Calculated properties

Fr3La(AsO4)2 (P-3m1) by DFT (r2SCAN) => formation energy -2.15 eV/atom
Eu2UF8 (I4/mmm) by r²SCAN+U => formation energy -4.09 eV/atom
AgF (Pm-3m) by DFT (r2SCAN) => formation energy -1.15 eV/atom; vs experiment: AgF (Fm-3m): formation enthalpy -205 kJ/mol, or -1.06 eV per atom (at 298 K, from a thermochemical table)
orthorhombic Fe2CoRuP2 (Pmc2_1) by DFT (r2SCAN) => formation energy -0.42 eV/atom
YAgF4 (I41md) by DFT (r2SCAN) => formation energy -3.25 eV/atom
cubic Cs4KMg3F12 (Im-3m) by DFT (r2SCAN) => formation energy -3.18 eV/atom
EuBi2O4Br (P4/mmm) by DFT (r2SCAN) => formation energy -1.96 eV/atom
AuSnSb2 (Cmmm) by r²SCAN+rVV10 => formation energy 0.00 eV/atom
tetragonal YPdZnSi2 (I-4m2) by DFT (r2SCAN) => formation energy -0.78 eV/atom
orthorhombic MnCoNi4 (Pmmm) by DFT (r2SCAN) => formation energy -0.06 eV/atom
tetragonal Rh2HfIn (P4/mmm) by DFT (r2SCAN) => formation energy -0.82 eV/atom
orthorhombic Y2Ga3 (Cmcm) by DFT (r2SCAN) => formation energy -0.77 eV/atom